Calculated properties

Calculations on monoclinic CrGaSe3 in P2_1/m (NM calculation) with r2SCAN+rVV10 yield an energy referenced to the state obtained from a ferromagnetic (FM) initial guess of 1522 meV per Cr atom.
With PBEsol, we obtain for Mg2Y3Sn in P-3m1 (on the lattice of Mg2Y3Al) a N(E) within ~0.2 eV of E_F of 0.736 states/eV per atom, a polycrystalline shear modulus in the Voigt-Reuss-Hill approximation of 30.47 GPa, a Hill-averaged Young's modulus of 78.22 GPa, an elastic tensor component C11 of 121.7 GPa, an elastic tensor component C12 of 38.76 GPa and an elastic tensor component C13 of 21.59 GPa.
With r2SCAN, we obtain for trigonal Ge2SSn4Te5 in P3m1 a ΔE_f of -0.2 eV per atom.
Calculations on cubic AsCr2 in Fm-3m with LDA (remark: not the ground state; doubtful: it includes the strain energy of another functional's geometry) yield a ΔE_f of 0.4 eV per atom.
Calculations on trigonal NbPt2SSe5 in P3m1 (under 2 GPa pressure) with GFN1-xTB (tight binding) yield a volume per atom of 17 Å³/atom.
With r2SCAN+D3(BJ), we obtain for triclinic C16H4Cl4N4 in P-1 (under 1.5 GPa pressure) an electron effective mass m* of 1.78 m0.
Calculations on rhombohedral ordered Al2Si1.5Ge0.5O7 in R-3m with PBEsol yield an electron effective mass m* of 0.44 m0.
With PBEsol, we obtain for monoclinic Ag3Sn2 in C2/m a N(E) within ~0.2 eV of E_F of 0.329 states/eV per atom.
Calculations on tetragonal Cl5Cs2Tl in I4mm ([110] axis strained uniaxially by +0.75%) with HSE06 yield an electron effective mass m* of 0.72 m0.
With r2SCANh, we obtain for rhombohedral Ba2LaO6Ta in R-3 ((11-20) plane strained biaxially by -1.5%) (remark: doubtful: the cells may differ in a second way, such as a distortion that only some of them made, so their differences needn't come from the stated change) a theoretical lowest direct band-gap energy E_dir of 5.081 eV.
Calculations on monoclinic GeSi13 in Cm ([010] axis strained uniaxially by -1.6%) with r2SCAN yield a length of lattice vector a of 16.89 Å, a b of 3.797 Å, a c-axis lattice parameter of 9.467 Å, a ρ_calc of 2.585 g/cc, an average nearest-neighbor distance of 2.346 Å and a min. Ge–1NN distance of 2.372 Å.
With PBEsol, we obtain for monoclinic AgGaY in C2/m a ⟨d⟩ from the Ga site to its 10 NNs of 2.956 Å.
Calculations on monoclinic Cl4Cs2O2U in C2/m ((001) plane strained biaxially by +2.25%) with MGGAC yield a theoretical energy band gap of 2.4 eV.
With rev-vdW-DF2, we obtain for TiMo2Se6 in P3m1 a ΔE_f of -0.8 eV per atom.
With PBEsol+SOC, we obtain for HoAs2O4I in P4/mmm a N(E) within ~0.2 eV of E_F of 0.311 states/eV per atom, a max. atomic spin moment m_s of 3.691 μB and a largest magnitude of the atomic orbital moment μ_L of 3.169 μB.
Calculations on trigonal ordered Ga0.875Al0.125Te0.25Se0.75 in P3m1 with MN12-SX yield a theoretical lowest direct band-gap energy E_dir of 1.665 eV.
Calculations on orthorhombic Nb2Ni in Fmmm (in the Nb2Pd lattice) with HISS yield a theoretical energy band gap of 0.0 eV.
Calculations on Sr2LuBiO6 in C2/m (+1.6% biaxial strain in the (010) plane) with HSE06 yield a maximum first-shell Lu–neighbour separation r_max of 2.250 Å and an ε_⊥ (normal to the (010) plane) of -1.083 %.
Experiment gives SnSb (Fm-3m) a volume of 28.79 Å³/atom (diffraction). Calculations on SnSb in Pmna with N12 yield a volume per atom of 27 Å³/atom.
Calculations on tetragonal ordered Sn0.25Ge0.75S0.25Se0.75 in I4mm with SCAN yield a theoretical energy band gap of 0.5 eV.
Calculations on TiIrCoPt in F-43m with r2SCAN yield a ΔE_f of -0.3 eV per atom.
With r2SCAN, we obtain for trigonal C4SiTaTi2 in P3m1 a ρ_calc of 5.774 g/cc, an average nearest-neighbor distance of 1.976 Å, a length of lattice vector a of 3.311 Å, a c-axis lattice parameter of 10.69 Å and a ⟨d⟩ from the Ta site to its 4 NNs of 2.063 Å.
As measured, unstrained CeSi (Pnma) has a volume of 24.42 Å³/atom (diffraction). With SevenNet-l3i5 (machine-learned potential), we obtain for orthorhombic CeSi in Pnma ([010] axis strained uniaxially by -1.6%) a volume per atom of 23 Å³/atom.
Calculations on tetragonal Ga2In2N7Sc3 in I4mm with r2SCAN yield a volume per atom of 11 Å³/atom.
Calculations on hexagonal HfSSe in P6_3mc with HSE06 yield a theoretical energy band gap of 1.5 eV.
With HSE06+D3(BJ), we obtain for monoclinic C10H10I4N2Pt in C2/m a volume per atom of 14 Å³/atom.
With PBEsol, we obtain for cubic Hg2LaTl in Fm-3m a ΔE_f of -0.5 eV per atom.
Calculations on monoclinic Al2F8Hf in C2/m ((010) plane strained biaxially by -1%) with evGW@r2SCAN yield a theoretical energy band gap of 7.6 eV.
With PBEsol, we obtain for monoclinic O10P2UZn2 in C2/m a volume per atom of 13 Å³/atom.
Calculations on cubic Cd6O8Ti in Fm-3m (under 2 GPa pressure) with GLLB-SC (remark: doubtful: the differences between the cells may be largely numerical noise or rounding) yield an electron effective mass m* of 0.26 m0.
Calculations on hexagonal C2GaHgMn4 in P-6m2 with MACE-MPA-0 (machine-learned potential) yield a polycrystalline shear modulus in the Voigt-Reuss-Hill approximation of 71.17 GPa, a Hill-averaged Young's modulus of 178.6 GPa, an elastic tensor component C11 of 248.0 GPa, an elastic tensor component C12 of 80.71 GPa, an elastic tensor component C13 of 63.77 GPa and an elastic tensor component C33 of 191.8 GPa.
Calculations on tetragonal Au3SbSr4 in I4/mmm with PET-MAD-S 1.6 (machine-learned potential) (remark: without LO-TO splitting) yield a highest phonon wavenumber at q = 0 (without LO–TO splitting) of 149 1/cm.